Calculated properties

As measured, NiP2 (C2/c) has a volume of 14.50 Å³/atom (diffraction). When monoclinic nickel diphosphide [C2/c] is calculated with DFT (r2SCAN), the cell volume per atom is 14.7 Å³ per atom.
When hafnium indium hydride (Hf₃InH₂) [Ama2] is calculated with r2SCAN+rVV10, the calculated bandgap is 0.00 eV.